First-principles data

Compound	Space group	Theory	Remark	Result	measured
Li2PdO2	P-4m2	DFT-r2SCAN	-	ρ_calc 5.17 g/cm³; E_compound − E_competing phases 107 meV/atom; cohesive energy (E_coh) 3.98 eV/atom	Li2PdO2 (Li2CuO2 type, Immm): density = 4.85 g/cm³ (single crystal, X-ray density, single-crystal X-ray diffraction)
K2ZnSiTe4	I-4	DFT-HSE06	-	computed energy gap 2.36 eV	-
Hf3NiRh2As3	P3m1	DFT-r2SCAN	-	ρ_calc 10.60 g/cm³; cohesive energy (E_coh) 5.72 eV/atom; N(E_F) 0.35 per eV per atom	-
Eu2ZnH4Cl2	C2	DFT-r2SCAN	-	computed minimum vertical gap between the valence and conduction bands 1.20 eV	-
Ba4NiRe2O12	R3m	r²SCAN+U	-	ρ_calc 7.20 g/cm³; E_compound − E_competing phases 18 meV/atom	-
RbMnF6	P-1	r²SCAN+U	-	formation energy -2.40 eV/atom	-
Li2RuTaO6	Pc	DFT-r2SCAN	-	net magnetization 0.00 μB/atom	-
Cs2NaAlF6	R-3m	DFT-PBE	-	atomic volume 17.4 A^3/atom	volume = 16.42 Å³/atom (diffraction)
Fe3B (triiron boride)	Cmcm	DFT-r2SCAN	-	formation energy -0.17 eV/atom	-
MgMoO3(SeO3)	P213	r²SCAN+U	-	net magnetization 0.00 μB/atom	-
CaThO3	R3c	DFT-HSE06	-	formation energy -3.50 eV/atom	-
Sr2CaWO6	P21/c	DFT-HSE06	-	computed energy gap 4.70 eV	band gap = 3.6 eV (powder, diffuse reflectance)
Li2InGaS4	I-4	HSEsol	-	formation energy -1.12 eV/atom	-
Heusler Co2VSi	-	DFT-r2SCAN	-	incompressibility 242 GPa	-
Sr2UZrO6	P21/c	r²SCAN+U	the magnetic order is undecided	net magnetization 0.00 μB/atom	-
ZrRu2	P63/mmc	DFT-PBE	-	ρ_calc 9.80 g/cm³; E_compound − E_competing phases 61 meV/atom; cohesive energy (E_coh) 6.94 eV/atom; N(E_F) 1.07 per eV per atom	-